r2SCAN+D3(BJ) run on InGa5Se6 (indium gallium selenide) (space group Cm, No. 8), atomically thin sheet, number of layers: 1 finished: ΔHf = -0.62 eV atom⁻¹
r2SCAN+SOC run on TaNbS4 (tantalum niobium sulfide) (space group P-6m2, No. 187), neutral interstitial C atom, 24-atom supercell (remark: doubtful) finished: electronic DOS in a window of about ±0.4 eV centered on the Fermi energy = 0.499 states/eV per atom
WC run on intermetallic RuPt2 (space group Immm, No. 71), neutral Pt vacancy defect, 27-atom supercell, Pt-rich conditions (remark: doubtful: it includes the strain energy of another functional's geometry) finished: defect formation enthalpy ΔHf = 2.11 eV
PBEsol run on As2GaIn2Sb (space group P3m1, No. 156) finished: lattice parameter a = 4.310 Å, cell length c = 21.24 Å
PBE run on Pd2Pt2S3Se4Te, atomically thin sheet finished: directional harmonic mean hole mass ⟨1/mh*⟩⁻¹ = 1.089 m_e, mixing enthalpy ΔH_mix with respect to PtPdSe2S2 and PtPdSe2Te2 in the same 2D structure = 4.517 meV per atom
PBEsol run on GeSi(10-10) (space group R-3m, No. 166), 5.7 Å thick hydrogen-passivated film finished: calculated energy band gap = 1.54 eV; vs measured: Si0.5Ge0.5 (alloy, amorphous): optical gap = 1.43 eV (film, hydrogenated a-Si,Ge:H, about 50 at.% Ge, magnetron sputtered, Tauc plot)
PBE run on NbC (space group F-43m) finished: V/N = 14.1 Å3/atom; vs measured: NbC (Fm-3m): volume = 11.16 Å³/atom (diffraction)
PBE run on Sr2HfTiO6 (strontium hafnium titanium oxide) (space group Fm-3m, No. 225) (remark: doubtful: the cell and its end members may not have kept one structure) finished: SrTiO3–SrHfO3 mixing energy (Pm-3m endmembers as reference) = 4.527 meV per atom
rev-vdW-DF2 run on r-BN (space group R3m, No. 160), atomically thin sheet, number of layers: 1 finished: ionization energy = 5.97 eV
SevenNet-l3i5+D3(BJ) (machine-learned potential) run on S5Se5Sn3Ti2 (space group P3m1, No. 156) finished: G_VRH = 20.72 GPa, E_Hill = 52.88 GPa, single-crystal elastic constant C11 = 111.0 GPa, single-crystal elastic constant C12 = 40.05 GPa, single-crystal elastic constant C13 = 17.29 GPa, single-crystal elastic constant C33 = 39.06 GPa
PBEsol run on InGaAlSb3 (indium gallium aluminum antimonide) (space group Imm2, No. 44), (1 0 0) face, t_film = 8.9 Å finished: mean nearest-neighbour distance = 2.684 Å, film thickness t from the outermost nuclear positions = 7.320 Å, minimum interatomic distance = 2.629 Å
PET-OMat-S (machine-learned potential) run on Ba2ZrSnO6 (barium zirconium tin oxide) (space group P4/mmm, No. 123), neutral Zr vacancy defect, vs. pure elements, 40 atoms/cell finished: defect formation enthalpy ΔHf = 15.62 eV
PBE+D3(BJ) run on AsI6Sb (space group R3, No. 146), atomically thin sheet, number of layers: 1 finished: cleaving energy = 0.22 J/m²
AM05 run on InGaS3 (indium gallium sulfide) (space group Cc, No. 9), (0 1 0) face, t_film = 6.7 Å finished: ionization energy = 6.20 eV
LDA run on full-Heusler Co2CrSi, neutral Cr-on-Co antisite defect, 32-atom supercell (remark: doubtful) finished: electronic DOS in a window of about ±0.4 eV centered on the Fermi energy = 0.809 states/eV per atom, spin polarization P close to the Fermi level = 48.62 %, total magnetic moment per cell = 28.89 μ_B, max. atomic spin moment ms = 1.844 μ_B
PBEsol run on S2Sb2SnTe2 (space group R-3m, No. 166), neutral Sb vacancy defect, vs. pure elements, 28 atoms/cell finished: defect formation enthalpy ΔHf = 0.49 eV
LDA run on beta-MoB (space group Cmcm), neutral O interstitial, 28-atom cell, Mo-rich (remark: doubtful: it includes the strain energy of another functional's geometry) finished: defect formation enthalpy ΔHf = 2.37 eV
AM05 run on Pb2HfTiO6 (lead hafnium titanium oxide) (space group Pmm2, No. 25), neutral Pb self-interstitial, vs. pure elements, 30 atoms/cell (remark: doubtful: it includes the strain energy of another functional's geometry) finished: defect formation enthalpy ΔHf = 6.69 eV
PBEsol run on Pb5Se2Te3(0 1 0) (space group C2/m, No. 12), t_film = 12.6 Å finished: surface energy γ = 0.23 J/m²
PBE+U run on TiO2-II (space group Pbcn), (001) surface, 9.8 Å film finished: electron affinity = 4.11 eV; vs measured: TiO2 (rutile, P42/mnm): electron affinity = 4 eV
PET-OMat-S (machine-learned potential) run on AsHMg2 (space group P4/mmm, No. 123), neutral H self-interstitial, vs. pure elements, 32 atoms/cell finished: defect formation enthalpy ΔHf = 1.29 eV
revPBE run on intermetallic SrAl4 (space group I4/mmm, No. 139) finished: electronic DOS in a window of about ±0.4 eV centered on the Fermi energy = 0.285 states/eV per atom
MACE-MPA-0 (machine-learned potential) run on KOSY (space group P2/m, No. 10) finished: θD^el = 384.9 K
PW91 run on B2 AgMg (space group Pm-3m, No. 221) finished: V/N = 18.5 Å3/atom; vs measured: volume = 16.85 Å³/atom (diffraction)
HSE06@PBE run on Mo2SSe3 (space group Pmn2_1, No. 31), atomically thin sheet, number of layers: 1 (remark: doubtful) finished: electron affinity = 3.59 eV
PBEsol run on AlAs2In4Sb3(11-20) (space group R3m, No. 160), t_film = 6.8 Å (remark: doubtful: it includes the strain energy of another functional's geometry) finished: surface energy γ = 0.49 J/m²
PBEsol run on NbO5P (space group P4/nmm, No. 129), neutral P vacancy defect, 28-atom supercell finished: total magnetic moment per cell = 5 μ_B, max. atomic spin moment ms = 0.917 μ_B
r²SCAN run on Ge2Si2TiZr(1 0 0) (space group C2, No. 5), t_film = 8.7 Å finished: surface energy γ = 1.47 J/m²
revPBE run on CHf4N3(11-20) (space group R-3m, No. 166), t_film = 6.4 Å finished: electronic DOS in a window of about ±0.2 eV centered on the Fermi energy = 0.427 states/eV per atom
PBE run on C2N2Nb3V(11-20) (space group P-6m2, No. 187), t_film = 3.6 Å finished: electronic DOS in a window of about ±0.2 eV centered on the Fermi energy = 0.920 states/eV per atom
PBE run on AgCuS (space group Cmcm), Zn substituting for Cu, 25% Zn finished: calculated HOMO-LUMO gap = 0.000 eV
r²SCAN run on AlB2-type B2Ta, neutral B self-interstitial, 24-atom supercell finished: electronic DOS in a window of about ±0.4 eV centered on the Fermi energy = 0.251 states/eV per atom